| Compound | Space group | Case | measured | Method | Calculated bandgap [eV] |
|---|---|---|---|---|---|
| orthorhombic In4Te3 (tetraindium tritelluride) | Pnnm, no. 58 | - | band gap = 0.46 eV | HSE06 | 0.52 |
| rhombohedral InGa3As3P | R3m, no. 160 | - | - | HSE06 | 1.23 |
| tetragonal Y2SeO6 | I-42m, no. 121 | constrained to the Y2SO6 lattice | - | GW (G0W0 from r2SCAN) | 6.68 |
| YPd2Mg3 | P6/mmm | on the lattice of YNi2Mg3 | - | optB86b-vdW | 0.00 |
| RbMoO3Cl | P21/m | - | - | HSE06 | 0.74 |
| tetragonal Zr4NbN4 | I4/m, no. 87 | - | - | vdW-DF3-opt2 | 0.00 |
| C24H16N2 | P21/c | - | - | HSE06+D3(BJ) | 2.37 |
| WAg | Pm-3m | at 9 GPa | - | LDA | 0.00 |
| trigonal HfPt2S2Se4 | P3m1, no. 156 | - | - | r2SCAN+rVV10 | 0.47 |
| tetragonal Ca2HfO4 | I4/mmm, no. 139 | - | - | GW (G0W0 from r2SCAN) | 5.42 |
| monoclinic HfZrTi2S4Se4 | C2/m, no. 12 | under 3 GPa | - | HSE06+D3(BJ) | 0.00 |
| V2Rh2In | I4/mmm | on the lattice of Ta2Rh2In | - | mBEEF | 0.00 |
| monoclinic La4PTe2Se | P2/m, no. 10 | constrained to the La4PTe2S lattice | - | r²SCAN | 0.00 |
| rhombohedral SrCu6F8 | R-3, no. 148 | (0001) plane strained biaxially by +2.25% | - | HSE06 | 1.89 |
| tetragonal TaCoPt2Al4 | P4/mmm, no. 123 | - | - | MS-PBEl | 0.00 |
| monoclinic C12H6S6 | C2/c, no. 15 | constrained to the C12H6Se6 lattice | - | HSE06+D3(BJ) | 1.86 |
| hexagonal CsY2TlTe4 | P-6m2, no. 187 | (0001) plane strained biaxially by +2.4% | - | HSE06 | 1.77 |
| orthorhombic Hg4SSe2Te | Pmm2, no. 25 | - | - | SCAN+rVV10 | 0.00 |
| Y6IrO12 | R-3 | - | - | HSE06 | 2.01 |
| hexagonal Zr3Co2Ga3 | P-62m, no. 189 | strained +2.25% in shear between [1-100] and [0001] | - | PBEsol | 0.00 |
| rhombohedral Mn3Cr3Ge2 | R32, no. 155 | - | - | HSE06 | 0.00 |
| triclinic C28H12F4N4O2S2 | P-1, no. 2 | under 2 GPa | - | HSEsol | 0.75 |
| rhombohedral PbBi2ZrO6 | R3, no. 146 | - | - | r2SCANh | 3.31 |
| tetragonal CaTiIrAl | P4/nmm, no. 129 | -1.5% (110) biaxial strain, out-of-plane dimension fixed | - | r²SCAN | 0.00 |